DFT results

Calculations on orthorhombic Be4SO3 (Amm2) (biaxially strained by +2% in the (001) plane) with PBEsol (remark: without LO-TO splitting) yield a highest-frequency Γ mode without LO–TO splitting of 883 cm^-1. With r2SCAN, we obtain for orthorhombic MgK2Te2 (Ibam) (constrained to the K2CdTe2 lattice) (remark: without LO-TO splitting) a highest-frequency Γ mode without LO–TO splitting of 284 cm^-1. Calculations on monoclinic Ga2CaO4 (P2_1/m) with PBEsol (remark: without LO-TO splitting) yield a highest-frequency Γ mode without LO–TO splitting of 648 cm^-1. With PBEsol, we obtain for orthorhombic AgPSe (Pnma) (remark: without LO-TO splitting) a highest-frequency Γ mode without LO–TO splitting of 424 cm^-1. Calculations on tetragonal Nb2MoHfGe2 (I4mm) with r2SCAN (remark: without LO-TO splitting) yield a highest-frequency Γ mode without LO–TO splitting of 308 cm^-1. Calculations on orthorhombic Mo4W3Ta (Pmmm) (biaxially strained by +1.5% in the (100) plane) with PET-OMat-S (machine-learned potential) (remark: without LO-TO splitting) yield a highest-frequency Γ mode without LO–TO splitting of 242 cm^-1. With HSE06, we obtain for rhombohedral NaICl2 (R-3m) (remark: without LO-TO splitting) a highest-frequency Γ mode without LO–TO splitting of 263 cm^-1. Calculations on monoclinic Ge6S2Se3Te (C2/m) with PET-OMat-S (machine-learned potential) (remark: without LO-TO splitting) yield a highest-frequency Γ mode without LO–TO splitting of 231 cm^-1. Calculations on ZrPt2S5Se (P3m1) with rVV10 (remark: without LO-TO splitting) yield a highest-frequency Γ mode without LO–TO splitting of 319 cm^-1. With PBEsol, we obtain for orthorhombic Zr2CB (Pmma) (remark: without LO-TO splitting) a highest-frequency Γ mode without LO–TO splitting of 596 cm^-1. With r2SCAN, we obtain for monoclinic BiAcRb2S4 (P2/m) (remark: without LO-TO splitting) a highest-frequency Γ mode without LO–TO splitting of 256 cm^-1. With r2SCAN, we obtain for cubic GaCoRuTi (F-43m) (P = 8 GPa) (remark: without LO-TO splitting) a highest-frequency Γ mode without LO–TO splitting of 282 cm^-1. Calculations on tetragonal V3MnP2 (I4mm) with PET-OMat-S (machine-learned potential) (remark: without LO-TO splitting) yield a highest-frequency Γ mode without LO–TO splitting of 420 cm^-1. Calculations on tetragonal GaZrSe (P4/nmm) with r2SCAN (remark: without LO-TO splitting) yield a highest-frequency Γ mode without LO–TO splitting of 225 cm^-1. Calculations on cubic LiCsSeO4 (F-43m) with AM05 (remark: without LO-TO splitting) yield a highest-frequency Γ mode without LO–TO splitting of 879 cm^-1. With PET-MAD-S 1.6 (machine-learned potential), we obtain for high-pressure clinoenstatite (MgSiO3) (C2/c) (at 4 GPa) (remark: without LO-TO splitting) a highest-frequency Γ mode without LO–TO splitting of 1065 cm^-1. As measured, MgSiO3 (R-3) at ambient pressure has a highest zone-centre phonon of 802 cm⁻¹ (powder, 293 K, Raman spectroscopy).